Calculated properties

PbBi₄Si₅O₁₈ (space group Pm, #6) / DFT-r2SCAN / ε∞ (r2SCAN) 3.65
CaB2O4 (space group Pbcn) / DFT-r2SCAN / ε∞ (r2SCAN) 2.73
CsNdSe₂ (space group R3̄m, #166) / DFT-r2SCAN / ε∞ (r2SCAN) 5.13
ordered In₀.₂Al₀.₈N (space group P2₁, #4) / DFT-r2SCAN / ε∞ (r2SCAN) 4.73; vs measured: In0.2Al0.8N (alloy, P63mc): electronic permittivity 4.57 (film, in the basal plane, 300 K, spectroscopic ellipsometry)
zinc-blende CdTe (space group F-43m) / DFT-r2SCAN / ε∞ (r2SCAN) 7.54; vs measured: electronic permittivity 7.1
TiGeO₄ (space group P2/c, #13) / DFT-r2SCAN / ε∞ (r2SCAN) 5.50
Ca₂BN₂H (space group Pnma, #62) / DFT-r2SCAN / ε∞ (r2SCAN) 3.83
B₃ON₂F (space group Pnma, #62) / DFT-r2SCAN / ε∞ (r2SCAN) 2.90
kesterite Cu2ZnGeS4 (space group I-4) / DFT-r2SCAN / ε∞ (r2SCAN) 7.93; vs measured: Cu2ZnGeS4 (phase not stated): electronic permittivity 6.3 (Sellmeier extrapolation to infinite wavelength, spectroscopic ellipsometry)
Al₂WO₆ (space group P4₂/mnm, #136) / DFT-r2SCAN / ε∞ (r2SCAN) 4.49
InSb₃O₆(PO₄)₂ (space group R3̄m, #166) / DFT-r2SCAN / ε∞ (r2SCAN) 3.14
Cs₅RbPtTe₂ (space group Pm, #6) / DFT-r2SCAN / ε∞ (r2SCAN) 4.32
Mg₁₆ReAs₇N₂₄ (space group Pm, #6) / DFT-r2SCAN / ε∞ (r2SCAN) 4.63
Y2Zr2O7 (space group Fd-3m) / DFT-r2SCAN / ε∞ (r2SCAN) 4.37
ZnH(OH) (space group P3m1, #156) / DFT-r2SCAN / ε∞ (r2SCAN) 3.24
orthorhombic perovskite YGaO₃ / DFT-r2SCAN / ε∞ (r2SCAN) 4.19
ZnBeSi2N4 (space group I-4) / DFT-r2SCAN / ε∞ (r2SCAN) 4.61
Sr₂ScInO₄F₂ (space group P2₁/c, #14) / DFT-r2SCAN / ε∞ (r2SCAN) 3.49
BaYCuS₃ (space group Cmcm, #63) / DFT-r2SCAN / ε∞ (r2SCAN) 6.03
Ta₃O₇I (space group Cmcm, #63) / DFT-r2SCAN / ε∞ (r2SCAN) 5.37
CuAl₃As₂Se₂ (space group P4̄m2, #115) / DFT-r2SCAN / ε∞ (r2SCAN) 7.59
PbAl2O4 (space group Ama2) / DFT-r2SCAN / ε∞ (r2SCAN) 3.47
Li₁₁CuMo₆O₂₄ (space group P1, #1) / DFT-r2SCAN / ε∞ (r2SCAN) 2.98
SeO₂ (space group Pmc2₁, #26) / DFT-r2SCAN / ε∞ (r2SCAN) 3.77
Rb₃Sc₂AlF₁₂ (space group P1̄, #2) / DFT-r2SCAN / ε∞ (r2SCAN) 2.12
Mg₃SiO (space group C2/c, #15) / DFT-r2SCAN / ε∞ (r2SCAN) 7.99
6H-SiC (space group P63mc) / DFT-r2SCAN / ε∞ (r2SCAN) 6.61; vs measured: electronic permittivity 6.7 (6H, 300 K)
Sc2Te2Se (space group Imm2) / DFT-r2SCAN / ε∞ (r2SCAN) 11.09
BaAc₂Al₂TiO₉ (space group P3m1, #156) / DFT-r2SCAN / ε∞ (r2SCAN) 4.56
CsAlW₂O₈ (space group Cmcm, #63) / DFT-r2SCAN / ε∞ (r2SCAN) 3.72
ordered K₀.₅Na₀.₅C (space group Pnma, #62) / DFT-r2SCAN / ε∞ (r2SCAN) 2.68
In₂GaN₃ (space group Cc, #9) / DFT-r2SCAN / ε∞ (r2SCAN) 8.05